Simulation summary

compound, symmetry, system, theory, result, expt.
Pt3Al, Pm-3m, -1.5% uniaxial strain along [111], PBEsol, density of states within about 0.2 eV of the Fermi energy 0.647 states/eV per atom; Fermi velocity averaged over the Fermi surface 3.886 10⁵ m/s; strain-induced change in total energy 3.496 meV/atom; axial stress under uniaxial loading (tensile positive) -5.183 GPa, -
Ti3AlC, Pm-3m, -, WC, density of states within about 0.2 eV of the Fermi energy 0.603 states/eV per atom, -
Sc4BS3, Cmmm, -, r²SCAN+rVV10, density of states within about 0.2 eV of the Fermi energy 0.245 states/eV per atom, -
TiRuWN₃, "P6̄, no. 174", -, HSE06, density of states within about 0.2 eV of the Fermi energy 0.352 states/eV per atom, -
Pd₂Au, "Immm, no. 71", -, HSE12s, density of states within about 0.2 eV of the Fermi energy 0.849 states/eV per atom; Fermi velocity averaged over the Fermi surface 3.824 10⁵ m/s, -
Rb₂BaPtO₄, "I4̄m2, no. 119", -, r²SCAN+D3(BJ)-ATM, density of states within about 0.2 eV of the Fermi energy 1.339 states/eV per atom, -
L10 CoPt, P4/mmm, -, r2SCAN, density of states within about 0.2 eV of the Fermi energy 0.756 states/eV per atom; Fermi velocity averaged over the Fermi surface 4.587 10⁵ m/s; spin polarization ratio near the Fermi energy -61.31 %; maximum site-projected spin moment 2.159 μ_B, "ordered moment = 1.7 μB (for Co, on a powder)"
Fe₂C, "I4/mcm, no. 140", -, WC, density of states within about 0.2 eV of the Fermi energy 0.867 states/eV per atom; spin polarization ratio near the Fermi energy -37.70 %; maximum site-projected spin moment 1.794 μ_B, -
Nb₃Au₂, "I4/mmm, no. 139", -, r2SCAN, density of states within about 0.2 eV of the Fermi energy 0.652 states/eV per atom; ħω_p (directional average) 4.256 eV; unscreened plasma energy in the basal plane 4.593 eV; c-axis unscreened plasma energy 3.486 eV; direction-averaged resistivity scaling figure of merit (ρ0λ) 12.29 10⁻¹⁶ Ω m²; ab-plane ρ × λ 10.71 10⁻¹⁶ Ω m², -
Ba2Au, P-3m1, +3% shear strain between [11-20] and [0001], r2SCAN, density of states within about 0.2 eV of the Fermi energy 0.831 states/eV per atom; Fermi velocity averaged over the Fermi surface 4.260 10⁵ m/s; strain-induced change in total energy 0.559 meV/atom; stress in shear 0.120 GPa, -
Hf₂BSe, "R3m, no. 160", in the unit cell of Hf₂CSe, AM05, density of states within about 0.2 eV of the Fermi energy 0.419 states/eV per atom; Fermi velocity averaged over the Fermi surface 4.428 10⁵ m/s, -
InHf₄N₄, "I4/m, no. 87", -, r2SCAN, density of states within about 0.2 eV of the Fermi energy 0.345 states/eV per atom, -
Ti2Ag, I4/mmm, "-1.5% uniaxial strain along [001], other dimensions held", PBEsol, density of states within about 0.2 eV of the Fermi energy 0.679 states/eV per atom; Fermi velocity averaged over the Fermi surface 3.346 10⁵ m/s; strain-induced change in total energy 1.584 meV/atom; axial stress under uniaxial loading (tensile positive) -2.371 GPa, -
Pt₃SSe₃Te₂, "P3m1, no. 156", -, rVV10, density of states within about 0.2 eV of the Fermi energy 0.350 states/eV per atom; arithmetic mean of the Voigt and Reuss shear moduli 25.95 GPa; Young's modulus E in the Hill approximation 66.33 GPa; second-order elastic constant C11 144.6 GPa; second-order elastic constant C12 49.82 GPa; second-order elastic constant C13 35.38 GPa, -
Sc2RhZn, P4/mmm, -, r2SCAN, density of states within about 0.2 eV of the Fermi energy 0.538 states/eV per atom; c-axis unscreened plasma energy 5.090 eV; direction-averaged resistivity scaling figure of merit (ρ0λ) 11.52 10⁻¹⁶ Ω m²; ab-plane ρ × λ 11.49 10⁻¹⁶ Ω m²; c-axis resistivity–mean free path product 11.57 10⁻¹⁶ Ω m², -
TiSi₂Se₆, "P3̄1m, no. 162", -, LDA, density of states within about 0.2 eV of the Fermi energy 0.281 states/eV per atom, -
Rb₂AuF₅, "P4/mmm, no. 123", in the unit cell of Rb₂CuF₅, PBEsol+D3(BJ), density of states within about 0.2 eV of the Fermi energy 0.610 states/eV per atom, -
V₄CrFe, "P4/mmm, no. 123", under biaxial strain of +1% in the (001) plane, WC, density of states within about 0.2 eV of the Fermi energy 0.715 states/eV per atom, -
La₄Mg₃Ga, "R3̄m, no. 166", pressure: 2 GPa, BEEF-vdW, density of states within about 0.2 eV of the Fermi energy 1.062 states/eV per atom, -
MoAlO₄, "Cmmm, no. 65", -, PBEsol, density of states within about 0.2 eV of the Fermi energy 0.249 states/eV per atom; arithmetic mean of the Voigt and Reuss shear moduli 138.2 GPa; Young's modulus E in the Hill approximation 348.7 GPa; ħω_p (directional average) 2.511 eV; direction-averaged resistivity scaling figure of merit (ρ0λ) 29.37 10⁻¹⁶ Ω m²; Poisson's ratio (Voigt–Reuss–Hill average) 0.261, -
MoCuNi₂, "Pmm2, no. 25", -, revTPSS, density of states within about 0.2 eV of the Fermi energy 1.006 states/eV per atom; Fermi velocity averaged over the Fermi surface 2.686 10⁵ m/s, -
hcp Co, P63/mmc, -, LDA, density of states within about 0.2 eV of the Fermi energy 0.820 states/eV per atom; spin polarization ratio near the Fermi energy -63.56 %; maximum site-projected spin moment 1.605 μ_B, "ordered moment = 1.71 μB (powder, for Co)"
MgZrAuAg, "F4̄3m, no. 216", -, PBEsol, density of states within about 0.2 eV of the Fermi energy 0.454 states/eV per atom; Fermi velocity averaged over the Fermi surface 4.949 10⁵ m/s; arithmetic mean of the Voigt and Reuss shear moduli 38.61 GPa; Young's modulus E in the Hill approximation 104.4 GPa; second-order elastic constant C11 143.7 GPa; second-order elastic constant C12 104.3 GPa, -
NbPdGe, "P6₃mc, no. 186", in the unit cell of HfPdGe, MVS, density of states within about 0.2 eV of the Fermi energy 0.946 states/eV per atom, -